Computed values

Calculations on CuAl5 [P2/m] with DFT (r2SCAN) yield a volume of 15.1 Å³/atom.

With BEEF-vdW, we obtain for CuAg$_2$GeTe$_4$ [I-42m] a formation energy of -0.06 eV/atom.

Calculations on AuTi$_2$B$_2$ [Cmmm] with PBEsol+DMFT yield a largest lasting moment of a d shell in the paramagnet of 0.092 μB, a largest instantaneous moment of a d shell of 1.591 μB and a mass enhancement of the quasiparticles of 1.113.

Calculations on LuNaO$_2$ [P6$_3$/mmc] (-1% [1-100] uniaxial strain) with hybrid DFT (HSE06) yield a calculated band gap of 5.34 eV.

With hybrid DFT (HSE06), we obtain for hexagonal tungsten silicide [P6$_2$22] ((10-10) biaxial strain, ε = +1%) a calculated smallest direct gap of 1.038 eV.

With DFT (r2SCAN), we obtain for NbMo5 [Cmmm] (remark: without LO-TO splitting) a highest zone-center phonon frequency of 272 cm-1.

Calculations on Al$_5$GaN$_3$P$_3$ [P3m1] with rMGGAC (remark: doubtful: the gap is so narrow that the bands may be inverted) yield a mean electron effective mass of 0.23 m_e.

Calculations on ordered Zr$_{0.5}$Ti$_{0.5}$Se$_2$ [P2/m] ((100) biaxial strain, ε = -1.5%) with r²SCAN+D3(BJ) yield a volume of 23.2 Å³/atom. When unstrained Zr0.5Ti0.5Se2 (P2/m) is measured, the volume is 23.13 Å³/atom (diffraction).

Calculations on SnGa$_2$ZnN$_4$ [Pmm2] with DFT (PBEsol) yield a volume of 12.4 Å³/atom.

Calculations on BC8 elemental silicon with HSE12s yield a calculated band gap of 0.00 eV. When Si (Ia-3) is measured, the band gap is 0.03 eV (BC8, direct).

With rMS-RPBEl, we obtain for Mo2IrNi [P4/mmm] a formation energy of -0.16 eV/atom.

Calculations on Ga$_2$NAs [R3m] (12 GPa) with DFT (PBEsol) yield a volume of 15.0 Å³/atom.

With OFR2, we obtain for ordered In$_{0.25}$Ga$_{0.25}$Al$_{0.5}$N [P-42m] a volume of 11.9 Å³/atom.

Calculations on ordered Cd$_2$Sn$_{0.5}$Si$_{0.5}$O$_4$ [I-4] (lattice fixed to that of Zn$_4$SnSiO$_8$) with ωB97X yield a calculated band gap of 7.28 eV.

Calculations on Cd4SSe3 [Pmn21] with SevenNet-l3i5 (machine-learned potential) yield a formation energy of -0.63 eV/atom.

Calculations on TiRh3 [Pm-3m] (+3% uniaxial strain along [001], other dimensions held) with WC yield a density of states within about 0.2 eV of the Fermi level of 0.984 states/eV per atom and a mean Fermi velocity of 3.866 10⁵ m/s.

With vdW-DF3-opt1, we obtain for mercury dibromide [P3m1] a volume of 29.0 Å³/atom. As measured, HgBr2 (Cmc21) has a volume of 32.73 Å³/atom (diffraction).

Calculations on NaLi3B2F10 [C2/m] (+1% biaxial strain in the (001) plane) with hybrid DFT (HSE06) yield a strain normal to the (001) plane of -0.785 %.

Calculations on K$_2$CsCl$_3$ [P-3m1] with HISS+SOC yield a calculated band gap of 6.88 eV.

Calculations on Cd$_3$Au$_2$ [R-3m] with MS0 yield a density of states within about 0.2 eV of the Fermi level of 0.280 states/eV per atom.

With hybrid DFT (HSE06), we obtain for GaInTe [P3m1] (+2% [0001] uniaxial strain) a density of states within about 0.2 eV of the Fermi level of 0.250 states/eV per atom, a mean Fermi velocity of 7.906 10⁵ m/s, an energy relative to the unstrained cell of 0.378 meV/atom and a uniaxial stress, positive in tension of 0.222 GPa.

With PET-MAD-S 1.6 (machine-learned potential), we obtain for GaNb$_2$P [R-3m] a volume of 17.0 Å³/atom.

With DFT (PBEsol), we obtain for TaLaN$_2$O [Ima2] a lattice constant a of 7.868 Å, a lattice constant b of 5.767 Å, a lattice constant c of 5.739 Å, a density of 9.281 g/cm³ and a mean distance to the nearest neighbour of 2.095 Å.

With HSE12s, we obtain for InCuNi$_2$ [P4/mmm] a density of states within about 0.2 eV of the Fermi level of 0.232 states/eV per atom and a mean Fermi velocity of 6.957 10⁵ m/s.